Compound  Symmetry  System  expt.  Functional  Remark  Result
orthorhombic S4SnW  Cmmm  on the lattice of VSnS4  -  PBEsol  -  mean nearest-neighbour (NN) spacing 2.380 Å; mean bond length between the W site and its 6 nearest neighbours 2.364 Å
monoclinic ordered InP0.5As0.5  Pm  -  -  PBE0  -  calculated minimum direct energy gap 1.475 eV
orthorhombic NbO4Y  Cmmm  -  -  RPBE  -  hole effective mass mh* harmonically averaged over directions 2.364 m_0
trigonal C2PtRb2  P-3m1  -  volume 26.08 Å³/atom (diffraction)  r2SCAN  -  mean atomic volume 26.3 A^3/atom
B2 GaRu  Pm-3m  -  a = 3.01 Å (diffraction)  PBEsol  -  density 10.61 g/cm³; mean nearest-neighbour (NN) spacing 2.590 Å; a-axis lattice constant 2.990 Å; mean bond length between the Ga site and its 8 nearest neighbours 2.590 Å
zinc-blende GaSb  F-43m  -  density 5.63 g/cm³ (zincblende, 300 K), a = 6.096 Å (zincblende, 300 K)  PBEsol  -  density 5.563 g/cm³; mean nearest-neighbour (NN) spacing 2.648 Å; a-axis lattice constant 6.115 Å; mean bond length between the Sb site and its 4 nearest neighbours 2.648 Å
InFePBr  P4mm  -  -  LDA  -  density of electronic states g(E) within roughly 0.2 eV on either side of the Fermi level 0.836 states/eV per atom; average band velocity magnitude at EF 2.419 10⁵ m/s; electron spin polarization in an energy window around EF -25.08 %; maximum atom-resolved spin moment 2.113 μ_B
rhombohedral Al2Ga5LaO12  R3  -  -  MACE-MPA-0 (machine-learned potential)  -  mean atomic volume 10.4 A^3/atom
monoclinic AlGaIn4N6  Cm  -3.6% uniaxial strain along [100], other dimensions held  -  HSE06@PBE  -  calculated minimum direct energy gap 1.680 eV
SnBiSbSe4  -  sheet  -  HSE06  doubtful  VBM depth below vacuum 5.75 eV
monoclinic ordered In0.5Al0.5Sb  Cm  +1.5% biaxial strain in the (010) plane  -  optB88-vdW  doubtful: the gap is so narrow that the bands may be inverted  conduction-band effective mass 0.03 m_0
orthorhombic CuMnNi2  Cmmm  -  -  MACE-MPA-0 (machine-learned potential)  not the ground state  bulk modulus B 151 GPa
zinc-blende AsGa  -  -  Knoop hardness 731 kgf/mm² (298 K), longitudinal speed of sound 5.2 km/s (cubic), transverse speed of sound 3.35 km/s (single crystal, 300 K, piezoelectrically active shear mode), Debye temperature 344 K (zincblende, 300 K)  GFN1-xTB (tight binding)  -  Vickers hardness (empirical model) 4.457 GPa; speed of sound (longitudinal, polycrystalline) 4.371 km/s; transverse acoustic velocity vT in polycrystalline form 2.433 km/s; Debye temperature derived from elastic moduli 279.3 K
monoclinic ordered Ga0.125Al0.875N  Cm  at 7.5 GPa  -  PBEsol  -  a-axis lattice constant 11.25 Å; b 3.088 Å; cell parameter along the c axis 10.69 Å; density 3.767 g/cm³; mean nearest-neighbour (NN) spacing 1.872 Å; shortest Al–neighbor distance in the first coordination shell 1.862 Å
orthorhombic AlB3P4  Pmm2  at 1.5 GPa  -  PBE+D3(BJ)  -  mean atomic volume 16.2 A^3/atom
monoclinic S2Se3TeZn6  Cm  -1.2% uniaxial strain along [010]  -  PET-OMat-S (machine-learned potential)  -  mean atomic volume 23.2 A^3/atom
trigonal ordered K0.5Na0.5Cl  P-3m1  +1.5% biaxial strain in the (0001) plane  -  GW (G₀W₀@PBE)  -  calculated minimum direct energy gap 7.779 eV
rhombohedral C5Ti4W  R-3m  +2% uniaxial strain along [0001]  -  PBEsol  -  mean transverse normal strain -0.445 %
AsP  -  atomically thin sheet  -  rSCAN  -  electron affinity 3.99 eV
tetragonal NiPdZn2  P4/mmm  -0.8% uniaxial strain along [110]  -  PBE  -  calculated energy gap 0.00 eV
R-Nb2O5  C2/m  -  volume 14.64 Å³/atom (diffraction)  PBE  -  mean atomic volume 14.4 A^3/atom
monoclinic S2Te2WZr  Pm  +2.4% uniaxial strain along [010]  -  PBE+D3(BJ)  -  mean atomic volume 23.7 A^3/atom
chalcopyrite-type P2SiZn  -  -  hole mass 0.4 m_e (300 K, Hall effect)  r2SCAN  -  hole effective mass mh* harmonically averaged over directions 0.284 m_0
MoNi  P4/mmm  -  -  PET-OMat-S (machine-learned potential)  -  mean atomic volume 13.1 A^3/atom